Crystal, Symmetry, expt., Functional, Remark, ΔEf [eV atom⁻¹]
cubic MoC, -, "MoC (phase not stated): formation enthalpy = -8.368 kJ/mol, or -0.04336 eV/atom (298 K)", DFT-LDA, -, 0.08
KLa2TaO6 (potassium lanthanum tantalum oxide), P21/c, -, DFT (PBEsol), -, -3.12
Al4PAsSb2, P1, -, PET-OMat-S (machine-learned potential), -, -0.31
InB3N3P, Pmm2, -, PET-OMat-S+D3(BJ) (machine-learned potential), -, -0.11
SnHfSe4 (tin hafnium selenide), Cmmm, -, r2SCAN meta-GGA, doubtful: it includes the strain energy of another functional's geometry, -0.82
TiHfC2 (titanium hafnium carbide), P3m1, -, DFT (PBEsol), -, -0.58
BaSrTi2O6 (barium strontium titanium oxide), P4/mmm, -, r2SCAN meta-GGA, doubtful: it includes the strain energy of another functional's geometry, -3.45
LaTaO4 (lanthanum tantalum oxide), P-4m2, -, r2SCAN meta-GGA, -, -3.20
intermetallic TiWAl6, Cmmm, -, DFT (PBEsol), -, -0.29
Cu2Nb4O11, C2/m, -, r²SCAN+rVV10, -, -2.41
Hf2Ti2VN5, C2/m, -, MACE-MPA-0 (machine-learned potential), -, -1.65
Rb4PCl, P-6m2, -, DFT (PBEsol), -, -0.70
TaMoCo6, P4/mmm, -, DFT (PBEsol), -, -0.17
FeCuSi2 (iron copper silicide), Pmn21, -, DFT (PBEsol), -, -0.25
intermetallic AlCu3, Pmm2, AlCu3 (phase not stated): formation enthalpy = -16.8 kcal/mol (298 K), DFT (PBEsol), -, -0.16
Nb4N2O, P-6m2, -, MACE-MPA-0 (machine-learned potential), -, -0.83
intermetallic CaTiCo10, P6/mmm, -, DFT (PBE), doubtful, 0.07
Ca2CdCrO5 (calcium cadmium chromium oxide), Cc, -, PBE+U, -, -2.36
SnMoS2Se2, P3m1, -, PET-OMAD-S (machine-learned potential), doubtful: it includes the strain energy of another functional's geometry, -0.39
InAlO3 (indium aluminum oxide), C2/m, -, DFT (PBE), -, -2.13
Sc5NiN6 (scandium nickel nitride), P-3m1, -, AM05, doubtful: it includes the strain energy of another functional's geometry, -1.74
dyscrasite (Ag3Sb), Pmm2, "formation enthalpy = 0.002928 eV/atom (powder, EMF of galvanic cells against temperature)", PET-MAD-S 1.6 (machine-learned potential), -, 0.12
WSbBr, P-6m2, -, DFT (PBE), doubtful: it includes the strain energy of another functional's geometry, 0.42
Cd3Zn3S5Se, P3m1, -, MACE-MPA-0 (machine-learned potential), -, -0.68
GeBi2Se2Te2, I-4m2, -, SevenNet-l3i5 (machine-learned potential), -, -0.16
Sc3GaN4 (scandium gallium nitride), Cmmm, -, r2SCAN meta-GGA, doubtful: it includes the strain energy of another functional's geometry, -1.66
WNb3O8 (tungsten niobium oxide), Pmmm, -, DFT (PBE), -, -2.36
SrZrO3 (strontium zirconium oxide), P4/mbm, SrZrO3 (Pnma): formation enthalpy = -1767.3 kJ/mol (298 K), DFT (PBEsol), -, -3.40
MgSnO2 (magnesium tin oxide), I4mm, -, PBEsol+D3(BJ), -, -1.92
Ba2LaTaO6 (barium lanthanum tantalum oxide), C2/m, -, DFT (PBE), doubtful: it includes the strain energy of another functional's geometry, -3.20
Ba2ZrSnO6, P4/mmm, -, DFT (PBE), -, -2.74
GaAlTe3 (gallium aluminum telluride), Cm, -, WC, doubtful: it includes the strain energy of another functional's geometry, -0.26